How well do first-principles methods describe KLiSO4 (P63)?

C44. Calculations give 22.8 GPa with r2SCAN. Experiment gives 21.5 GPa (at room temperature, by ultrasonic measurement, on a single crystal) and 21.1 GPa (295 K, ultrasonic pulse echo).

Lattice constant a. Calculations give 5.109 Å with r2SCAN and 5.204 Å with PBE. Measurements give 5.14 Å (H1_4).

Density. Calculations give 2.35 g/cm³ with HSE06, 2.4 g/cm³ with r2SCAN, 2.43 g/cm³ with r2SCAN0 and 2.27 g/cm³ with PBE. Measurements give 2.393 g/cm³ (293 K) and 2.39 g/cm³ (hexagonal).